DFT results

cubic NiSi2 (space group Fm-3m, cubic)
functional: PBE
cell volume per atom: 13.4 A^3/atom
expt.: volume 13.17 Å³/atom (diffraction)

monoclinic ordered Ge0.5Si0.5O2 (space group P2_1, monoclinic), N_O (site 1 of 4), 1 out of 16
functional: PBEsol
total spin moment m_s of the cell: 1 Bohr magnetons
largest atomic spin magnetic moment: 0.534 Bohr magnetons